{"formula": "tiemannite (HgSe)", "xc": "DFT-PBEsol", "a [Å]": 6.133, "experiment": "a = 6.084 Å (cubic)"}
{"formula": "orthorhombic LaTe3", "sg": "Cmcm", "xc": "revPBE+D3", "a [Å]": 4.348, "lattice constant b [Å]": 25.610, "c-axis lattice parameter [Å]": 4.360, "experiment": "a = 4.404, c = 4.421 Å (single crystal, synchrotron X-ray diffraction, on the paper's own axes)"}
{"formula": "tetragonal NdTe2", "sg": "P4/nmm", "xc": "LAK", "a [Å]": 4.593, "c-axis lattice parameter [Å]": 9.306, "experiment": "a = 4.377, c = 9.06 Å (Cu2Sb type)"}
{"formula": "hexagonal Pd2Ge", "xc": "r²SCAN+D4", "a [Å]": 6.661, "c-axis lattice parameter [Å]": 3.492, "experiment": "a = 6.712, c = 3.408 Å (Fe2P type)"}
{"formula": "alpha-TaBiO4", "xc": "DFT-PBE", "a [Å]": 5.738, "lattice constant b [Å]": 11.909, "c-axis lattice parameter [Å]": 5.040, "experiment": "a = 5.638, b = 11.773, c = 4.961 Å (diffraction, on the paper's own axes)"}
{"formula": "chalcopyrite ZnSiAs2", "sg": "I-42d", "xc": "BLYP", "a [Å]": 5.772, "c-axis lattice parameter [Å]": 11.256, "experiment": "a = 5.61, c = 10.88 Å (chalcopyrite, 298 K)"}
{"formula": "witherite (BaCO3)", "sg": "Pnma", "xc": "vdW-DF-cx", "a [Å]": 6.307, "lattice constant b [Å]": 5.324, "c-axis lattice parameter [Å]": 8.894, "experiment": "a = 6.428, b = 5.316, c = 8.892 Å (diffraction, on the paper's own axes)"}
{"formula": "CdI2-type CoBr2", "xc": "BEEF-vdW", "a [Å]": 3.810, "c-axis lattice parameter [Å]": 6.434, "experiment": "a = 3.728 Å (CdI2 type)"}
{"formula": "alpha-WB", "sg": "I41/amd", "xc": "vdW-DF-cx", "a [Å]": 3.129, "c-axis lattice parameter [Å]": 16.891, "experiment": "a = 3.115, c = 16.93 Å (α, MoB type)"}
{"formula": "orthorhombic CdDyCsSe3", "sg": "Cmcm", "xc": "DFT (r2SCAN)", "a [Å]": 4.271, "lattice constant b [Å]": 16.122, "c-axis lattice parameter [Å]": 11.143, "experiment": "a = 4.242, b = 15.827, c = 11.083 Å (153 K, diffraction, on the paper's own axes)"}
{"formula": "tetragonal TiAg2Cs2S4", "sg": "P4_2/mcm", "xc": "vdW-DF3-opt2", "a [Å]": 5.984, "c-axis lattice parameter [Å]": 13.566, "experiment": "a = 6.024, c = 13.566 Å (153 K, X-ray diffraction)"}
{"formula": "tetragonal ThOTe", "sg": "P4/nmm", "xc": "revTPSS", "a [Å]": 4.134, "c-axis lattice parameter [Å]": 7.540, "experiment": "a = 4.11, c = 7.52 Å"}
{"formula": "orthorhombic PbVO5SeF", "sg": "Pbca", "xc": "DFT (r2SCAN)", "a [Å]": 8.163, "lattice constant b [Å]": 12.968, "experiment": "a = 8.147, b = 13.026, c = 9.812 Å (293 K, diffraction, on the paper's own axes)"}
{"formula": "SbTeI", "sg": "C2/m", "xc": "LAK", "a [Å]": 14.380, "lattice constant b [Å]": 4.389, "c-axis lattice parameter [Å]": 9.826, "unit cell parameter beta [deg]": 129.16, "experiment": "a = 13.698, b = 4.229, c = 9.191 Å (monoclinic, single crystal, single-crystal XRD, on the paper's own axes)"}
{"formula": "monoclinic CePO4", "sg": "P2_1/c", "xc": "DFT (r2SCAN)", "a [Å]": 6.475, "lattice constant b [Å]": 7.045, "c-axis lattice parameter [Å]": 8.216, "unit cell parameter beta [deg]": 126.25, "experiment": "b = 7.025 Å (powder X-ray diffraction, on the paper's own axes)"}
{"formula": "1T-VSe2", "xc": "DFT-PBE", "a [Å]": 3.341, "c-axis lattice parameter [Å]": 7.054, "experiment": "a = 3.355, c = 6.134 Å (CdI2 type)"}
{"formula": "orthorhombic CuCa2O3", "sg": "Immm", "xc": "vdW-DF3-opt2", "a [Å]": 3.234, "lattice constant b [Å]": 3.795, "c-axis lattice parameter [Å]": 12.089, "experiment": "a = 3.259, b = 3.779, c = 12.239 Å (diffraction, on the paper's own axes)"}
{"formula": "graphite (C)", "sg": "P63/mmc", "xc": "r²SCAN+D3", "a [Å]": 2.455, "c-axis lattice parameter [Å]": 6.732, "experiment": "a = 2.461, c = 6.707 Å (graphite (A9))"}
{"formula": "monoclinic Na6Si3OS8", "sg": "P2_1/c", "xc": "AM05", "a [Å]": 6.860, "lattice constant b [Å]": 14.462, "c-axis lattice parameter [Å]": 17.640, "unit cell parameter beta [deg]": 111.64}
{"formula": "YNiAl", "sg": "P-62m", "xc": "HSE06+D3", "a [Å]": 6.855, "c-axis lattice parameter [Å]": 3.809, "experiment": "a = 7.036, c = 3.839 Å (polycrystal, powder X-ray diffraction)"}
{"formula": "CsSmCdSe3", "sg": "Cmcm", "xc": "DFT (LDA)", "a [Å]": 4.223, "lattice constant b [Å]": 15.441, "c-axis lattice parameter [Å]": 10.971, "experiment": "a = 4.3, b = 15.779, c = 11.201 Å (153 K, diffraction, on the paper's own axes)"}
{"formula": "hexagonal Fe2Ta", "sg": "P6_3/mmc", "xc": "r²SCAN+D4", "a [Å]": 4.854, "c-axis lattice parameter [Å]": 7.892, "experiment": "a = 4.8, c = 7.84 Å (MgZn2 type (C14))"}
{"formula": "A15 V3Si", "sg": "Pm-3n", "xc": "DFT (r2SCAN)", "a [Å]": 4.677, "experiment": "a = 4.72 Å (A15)"}
{"formula": "tetragonal Co2B", "sg": "I4/mcm", "xc": "HSE06+D3", "a [Å]": 5.066, "c-axis lattice parameter [Å]": 4.064, "experiment": "a = 5.012, c = 4.22 Å (C16 (CuAl2 type))"}